* CdMgTe₂ (Cm): r2SCAN computed bandgap 2.0 eV
* NiPd₃Te₆ (Cm), on the lattice of Pd3PtTe6: LDA computed bandgap 0.0 eV
* Ag2In4BiSbSe4 (C222), on the lattice of Ag2In4BiSbTe4: BEEF-vdW computed bandgap 0.0 eV
* Co₄Ga₃Sn (R3̄m): HSE06 computed bandgap 0.0 eV
* CoPt₂Sc₃ (P4/mmm): MGGAC computed bandgap 0.0 eV
* Be₂Hg₃S₅ (R3m): HSE06 computed bandgap 1.0 eV
* IKNiO₆ (P312), +2.4% uniaxial strain along [0001]: HSE06 computed bandgap 3.3 eV
* δ-gallium monoselenide, +1.5% shear strain between [1-100] and [11-20]: LDA computed bandgap 0.7 eV; vs experiment: GaSe (P63mc): band gap 2.3 eV (film, 3 layers, 77 K, scanning tunnelling spectroscopy)